{"formula": "La2ScSe9Y3", "sg": "P3m1", "xc": "GGA-PBEsol", "calculated direct gap E_g,dir [eV]": 1.014}
{"formula": "YbH4N2", "sg": "I41/amd", "xc": "MS0", "remark": "4f levels left out", "calculated direct gap E_g,dir [eV]": 3.265}
{"formula": "PtS8Se2Sn4", "sg": "P3m1", "xc": "r2SCAN+rVV10", "calculated direct gap E_g,dir [eV]": 1.446}
{"formula": "silicon(IV) oxide", "sg": "P2_12_12_1", "measured": "SiO2 (P42/mnm): optical gap 8.75 eV (single crystal, 290 K, optical absorption threshold)", "xc": "HLE17", "calculated direct gap E_g,dir [eV]": 6.867}
{"formula": "Ti2RuNiBi2", "sg": "I-42d", "case": "+1.6% biaxial strain in the (001) plane", "xc": "r²SCAN", "calculated direct gap E_g,dir [eV]": 0.604}
{"formula": "C2H6Cl2SO", "sg": "P21", "case": "at 6 GPa", "xc": "HSE06+D3(BJ)", "calculated direct gap E_g,dir [eV]": 3.730}
{"formula": "PbSn4Te5", "sg": "I4/m", "xc": "LDA", "remark": "doubtful: the gap is so narrow that the bands may be crossed or inverted", "calculated direct gap E_g,dir [eV]": 0.065}
{"formula": "ClCoTe", "sg": "C2/m", "xc": "GW (G0W0@HSE06)", "calculated direct gap E_g,dir [eV]": 2.266}
{"formula": "AuPSr2", "sg": "R3m", "xc": "r²SCAN", "calculated direct gap E_g,dir [eV]": 0.703}
{"formula": "I2OS", "sg": "P2_1/m", "xc": "RS-DDH", "calculated direct gap E_g,dir [eV]": 2.067}
{"formula": "ordered Cd0.375Zn0.625Se0.5Te0.5", "sg": "R3m", "xc": "HSE", "calculated direct gap E_g,dir [eV]": 0.933}
{"formula": "rutile tin(IV) oxide", "measured": "band gap 3.8 eV (rutile, powder, UV-vis-NIR diffuse reflectance)", "xc": "GLLB-SC", "calculated direct gap E_g,dir [eV]": 3.054}
{"formula": "rhombohedral Lu6MoO12", "xc": "HSE", "calculated direct gap E_g,dir [eV]": 3.469}
{"formula": "CsFI", "sg": "I4/mmm", "xc": "PBE0", "calculated direct gap E_g,dir [eV]": 3.726}
{"formula": "ordered GaTe0.25S0.75", "sg": "Pm", "xc": "r2SCAN+D3(BJ)", "calculated direct gap E_g,dir [eV]": 1.461}
{"formula": "C8H9NSe", "sg": "P-1", "case": "(001) in-plane biaxial strain of +0.75%", "xc": "HSE06+D3(BJ)", "calculated direct gap E_g,dir [eV]": 2.942}
{"formula": "aluminium tetraoxycarbide", "sg": "Cmc2_1", "xc": "M06-HF", "calculated direct gap E_g,dir [eV]": 10.34}
{"formula": "NaCaCoH6", "sg": "F-43m", "case": "on the lattice of NaSrCoH6", "xc": "B3PW91", "calculated direct gap E_g,dir [eV]": 4.524}
{"formula": "InO3Sc", "sg": "P6_3/mmc", "xc": "GGA-PBEsol", "calculated direct gap E_g,dir [eV]": 2.304}
{"formula": "GePdS4", "sg": "P2/m", "case": "in the unit cell of PdGeSe4", "xc": "rev-vdW-DF2", "remark": "doubtful: the gap is so narrow that the bands may be crossed or inverted", "calculated direct gap E_g,dir [eV]": 0.661}
{"formula": "Ca4N4Ti", "sg": "P-1", "case": "-3% axial strain in the [001] direction", "xc": "HSE", "calculated direct gap E_g,dir [eV]": 2.684}
{"formula": "AgCl6FrGaK", "sg": "F-43m", "case": "in the unit cell of FrKScAgCl6", "xc": "HSE", "calculated direct gap E_g,dir [eV]": 2.627, "median optical excitation energy [eV]": 10.40}
{"formula": "C22H24Te4", "sg": "P-1", "xc": "DD-r2SCANH", "calculated direct gap E_g,dir [eV]": 2.538}
{"formula": "Br2H6SSe", "sg": "R3m", "xc": "TASK", "calculated direct gap E_g,dir [eV]": 5.599}